crystal  space group  case  theory  remark  result  measured
quadruple perovskite YCu₃Fe₄O₁₂  Im-3, no. 204  -  r2SCAN+U  -  volume 10.0 Å³ per atom  volume 9.76 Å³/atom (300 K, diffraction)
ZnBeSe₂  I-42d, no. 122  Li-on-Zn substitution (Li(Zn))  r2SCAN with HSE06 band edges  further charges may be stable  unpaired electrons (charge 0) 1; unpaired electrons (charge -1) 0.00  -